| Compound | Symmetry | Case | Method | Result | measured |
|---|---|---|---|---|---|
| AlRu | P63/mmc | on the lattice of AlCu | DFT-r2SCAN | elastic constant C13 163.2 GPa; elastic constant C33 398.7 GPa; elastic constant C44 108.4 GPa; Voigt-Reuss-Hill Poisson ratio ν_VRH 0.299; longitudinal wave velocity of the polycrystalline aggregate 7.145 km/s; isotropic aggregate V_S 3.826 km/s | unstrained AlRu (Pm-3m): Poisson's ratio = 0.28 (polycrystal, experimental column of Table 8) |
| Zr3Sc | Pm-3m | - | DFT-r2SCAN | DOS near E_F (about ±0.2 eV) 1.479 states/eV per atom; average Fermi velocity 3.271 10⁵ m/s; intraband plasma frequency ω_p (isotropic average) 4.596 eV; direction-averaged ρλ 8.878 10⁻¹⁶ Ω m² | - |
| w-boron nitride | - | - | DFT-PBE | arithmetic mean of the Voigt and Reuss shear moduli 382.7 GPa; polycrystalline Young's modulus (Hill) 854.5 GPa; elastic constant C11 923.8 GPa; elastic constant C12 128.0 GPa; elastic constant C13 57.53 GPa | BN (cubic, F-43m): shear modulus = 409 GPa; BN (α, P63/mmc): Young's modulus = 84.83 GPa (ceramic, 298 K, hot-pressed, parallel to pressing direction) |
| Pd2Ag3 | P-3m1 | - | DFT-PBEsol | ΔH_f 0.19 eV atom⁻¹ | - |
| gallium(III) antimonide | - | +2.25% strain applied along the [111] axis | DFT-PBEsol | theoretical E_gap 0.00 eV | unstrained GaSb (zinc blende, F-43m): band gap = 0.73 eV (300 K, direct) |
| zinc-blende ZnS | - | - | PET-OMAD-S (machine-learned potential) | longitudinal wave velocity of the polycrystalline aggregate 5.348 km/s; isotropic aggregate V_S 2.819 km/s; Debye temperature Θ_D from the average sound velocity 350.3 K | longitudinal speed of sound = 5.51 km/s (β), transverse speed of sound = 2.56 km/s (sphalerite), Debye temperature = 340 K (β (cubic), single crystal) |
| K4CdP2 | R-3m | - | DFT-r2SCAN | cell volume per atom 36.1 Å³/atom | - |
| InGaSbP3 | P3m1 | - | DFT-r2SCAN | cell volume per atom 24.7 Å³/atom | - |